Calculated properties

At the PBEsol level, hexagonal tungsten trisulphide (P6/mmm) (at 4 GPa) shows a cell volume per atom of 26.0 Å³ per atom.
According to PBE, trigonal ordered Cd$_{0.5}$Hg$_{0.5}$S (P3m1) has a cell length a of 4.224 Å, a c of 6.877 Å, a theoretical density of 5.892 g/cm³ and a mean NN distance of 2.580 Å.
At the PBEsol level, orthorhombic PtNd$_{2}$O$_{4}$ (Cmmm) (on the lattice of Nd2NiO4) shows a mean NN distance of 1.990 Å and an average distance from the Pt site to its 4 nearest neighbors of 1.875 Å.
According to PBEsol, Ag2MgHgAs2S6 (P1) (+0.75% uniaxial strain along [100]) has a direction-averaged hole mass m$_{h}$ (harmonic mean) of 0.885 mₑ, a strain energy per atom of 0.197 meV per atom and a σ (uniaxial, tension positive) of 0.426 GPa.
According to PBE, orthorhombic ordered Ba$_{0.5}$Ca$_{0.5}$AuSi (Pmm2) (-1.5% uniaxial strain along [001]) has a DOS within ~0.2 eV of E$_{F}$ of 0.542 states/eV per atom.
According to PBEsol, cubic strontium hafnate (Pm$\bar{3}$m) (on the lattice of SrTiO3) has a bulk elastic modulus of 330 GPa.
According to HSE06@PBE, monoclinic ordered Mg$_{0.5}$Zn$_{0.5}$O (C2/m) (+3% biaxial strain in the (001) plane) has a calculated E$_{g}$ (direct) of 3.895 eV. In experiments on Mg0.5Zn0.5O (alloy, P63mc), the band gap is 4.5 eV (film).
At the PET-OMat-S (machine-learned potential) level, α-iron disilicide (-1.5% uniaxial strain along [100]) (remark: without LO-TO splitting) shows a top zone-centre optical mode of 535 cm^-1.
At the r2SCAN level, tetragonal Al$_{2}$LuYO$_{6}$ (I$\bar{4}$2m) shows a formation energy per atom of -3.62 eV/atom.
According to revPBE, ZrSiO (P4/nmm) has a DOS within ~0.2 eV of E$_{F}$ of 0.202 states/eV per atom.
At the PBEsol level, beta-diantimony tetroxide (C2/c) (-3% uniaxial strain along [100]) shows a cell volume per atom of 12.6 Å³ per atom. When unstrained SbO2 (C2/c) is measured, the volume is 12.66 Å³/atom (diffraction).
According to PBEsol, HfTi2NiSi4 (Pm) has a formation energy per atom of -0.59 eV/atom.
At the PBEsol level, monoclinic Ni$_{3}$Pt$_{3}$GeSi$_{5}$ (Pm) (+3.6% shear strain between [010] and [001]) shows a mean NN distance of 2.381 Å, a min. Si–1NN distance of 2.313 Å and a maximum first-shell Si–neighbour separation r$_{max}$ of 3.091 Å.
According to PBEsol, simple cubic silicon (+2% biaxial strain in the (111) plane, other dimensions held) has a mean NN distance of 2.549 Å, a min. Si–1NN distance of 2.549 Å and a maximum first-shell Si–neighbour separation r$_{max}$ of 2.549 Å.
At the PBE level, rhombohedral ordered TiTa$_{0.5}$Nb$_{0.5}$Co$_{4}$ (R3m) (at 2.5 GPa) shows a cell volume per atom of 12.3 Å³ per atom.
According to PBEsol, monoclinic scandium aluminate (C2/m) (-1.6% biaxial strain in the (001) plane) has a maximum first-shell Sc–neighbour separation r$_{max}$ of 2.155 Å and an out-of-plane strain normal to (001) of 1.032 %.
At the PBE level, trigonal ordered Ge$_{0.625}$Si$_{0.375}$ (P3m1) (-0.5% uniaxial strain along [11-20]) shows a cell length a of 3.986 Å, a c of 13.08 Å, a theoretical density of 4.140 g/cm³, a mean NN distance of 2.420 Å, a min. Si–1NN distance of 2.358 Å and a maximum first-shell Si–neighbour separation r$_{max}$ of 2.449 Å.
According to r2SCAN, 211 MAX phase AlNb$_{2}$C (+2% biaxial strain in the (11-20) plane) has a DOS within ~0.2 eV of E$_{F}$ of 0.385 states/eV per atom.
According to PBE, rhombohedral In$_{4}$NP$_{3}$ (R3m) (-2% uniaxial strain along [1-100]) has a cell volume per atom of 23.6 Å³ per atom.
According to WC, rhombohedral FeCuC$_{2}$O$_{6}$ (R$\bar{3}$) (-2.25% biaxial strain in the (0001) plane) has a largest local spin magnetic moment μ$_{spin}$ of 3.853 Bohr magnetons.
At the PBEsol level, GaAs (R-3m) shows an elastic tensor component C$_{44}$ of 36.44 GPa, a Poisson's ratio (Voigt–Reuss–Hill average) of 0.239, a Vickers hardness (empirical model) of 6.127 GPa, an aggregate compressional wave velocity V$_{P}$ of 4.762 km/s, a transverse elastic wave velocity in the polycrystal of 2.789 km/s and a θ$_{D}$ from elastic constants of 323.6 K. Experiment gives GaAs (F-43m) a microindentation hardness of 720 kgf/mm², a longitudinal speed of sound of 5.24 km/s and a transverse speed of sound of 3.35 km/s (300 K). Experiment gives GaAs (phase not stated) a Debye temperature of 345 K (listed as high-temperature value). Experiment gives GaAs (sphalerite, F-43m) a Poisson's ratio of 0.29.
According to PBEsol, trigonal Hf$_{2}$N$_{2}$Te (P$\bar{3}$m1) has a bulk elastic modulus of 153 GPa.
According to r2SCAN, BaSrHf2O6 (Cmmm) has a direction-averaged hole mass m$_{h}$ (harmonic mean) of 1.227 mₑ.
According to PET-OMat-S (machine-learned potential), delafossite copper scandium oxide (R$\bar{3}$m) (remark: without LO-TO splitting) has a top zone-centre optical mode of 670 cm^-1.